orthorhombic sodium zinc orthosilicate (Na2ZnSiO4) (C2221)
functional: LAK
remark: doubtful: it includes the strain energy of another functional's geometry
enthalpy of formation: -2.43 eV atom⁻¹

rhombohedral C4W3Zr (R-3m)
functional: DFT (PBEsol)
enthalpy of formation: -0.14 eV atom⁻¹

tetragonal Nb4Ru7Ta3 (P4mm)
functional: PET-OMat-S (machine-learned potential)
enthalpy of formation: -0.24 eV atom⁻¹

orthorhombic Si8Ti2WZr (Amm2)
functional: DFT (PBEsol)
enthalpy of formation: -0.52 eV atom⁻¹

tetragonal Ag2BLiN2 (I4/mmm)
functional: DFT (PBEsol)
enthalpy of formation: 0.17 eV atom⁻¹

monoclinic BInNP (Cm)
functional: DFT (PBEsol)
enthalpy of formation: 0.04 eV atom⁻¹

orthorhombic Cu2Ni2O3 (Fddd)
functional: PBE+U
enthalpy of formation: -0.82 eV atom⁻¹

tetragonal ordered Sn1.5Ge0.5C (I-4m2)
functional: PET-MAD-S 1.6 (machine-learned potential)
enthalpy of formation: 0.59 eV atom⁻¹

trigonal Cu2IrNi (P3m1)
functional: MACE-MPA-0 (machine-learned potential)
enthalpy of formation: 0.08 eV atom⁻¹

hexagonal Au4Ga6Rb (P-6m2)
functional: DFT (r2SCAN)
enthalpy of formation: -0.24 eV atom⁻¹

tetragonal Nb5Se4 (I4/m)
functional: PET-OMat-S (machine-learned potential)
enthalpy of formation: -0.66 eV atom⁻¹

trigonal ordered Sn0.25Ge0.75 (P3m1)
functional: DFT-LDA
enthalpy of formation: 0.06 eV atom⁻¹

trigonal ordered Sn0.375Si0.125Ge0.5 (P3m1)
functional: MS2
remark: doubtful: it includes the strain energy of another functional's geometry
enthalpy of formation: 0.09 eV atom⁻¹

rhombohedral PbSeSnTe (R3m)
functional: DFT-LDA
enthalpy of formation: -0.37 eV atom⁻¹

orthorhombic Al3B5Si (Amm2)
functional: DFT (PBE)
enthalpy of formation: 0.17 eV atom⁻¹

ZrSi5C3Ge3 (P3m1)
functional: PET-OMat-S (machine-learned potential)
enthalpy of formation: 0.13 eV atom⁻¹

monoclinic MoP4Ta2V (Pm)
functional: DFT (r2SCAN)
remark: doubtful: it includes the strain energy of another functional's geometry
enthalpy of formation: -0.79 eV atom⁻¹

cubic Ag3Sb (Pm-3m)
functional: DFT (PBEsol)
remark: doubtful: it includes the strain energy of another functional's geometry
enthalpy of formation: 0.04 eV atom⁻¹
measured: Ag3Sb (Pmm2): formation enthalpy = 0.841 kJ/mol (298.15 K, solid-state galvanic cell)

hexagonal NbSe8TaW2 (P-6m2)
functional: rev-vdW-DF2
enthalpy of formation: -0.69 eV atom⁻¹

SrCaVO4 (I4mm)
functional: DFT (PBE)
enthalpy of formation: -2.75 eV atom⁻¹

orthorhombic Ag3Cu3Sn2 (Pmm2)
functional: DFT-LDA
enthalpy of formation: 0.07 eV atom⁻¹

rhombohedral ordered Sn0.5Ge0.5Se (R-3m)
functional: DFT (PBEsol)
enthalpy of formation: -0.34 eV atom⁻¹

tetragonal BaPbSe6Sn2 (P4/mmm)
functional: DFT (r2SCAN)
remark: doubtful: it includes the strain energy of another functional's geometry
enthalpy of formation: -0.58 eV atom⁻¹

tetragonal CuN2SnTl (P-4m2)
functional: BLYP
enthalpy of formation: 0.63 eV atom⁻¹